Simulation summary

Compound; Symmetry; System; Method; Volume [Å³/atom]; measured
C40 CrSi2; #180; -; DFT-PBEsol; 12; volume 12.02 Å³/atom (diffraction)
cadmium aluminum oxide (CdAl2O4); #11; ε_biax = +1% in the (001) plane; PET-MAD-S 1.6 (machine-learned potential); 10; -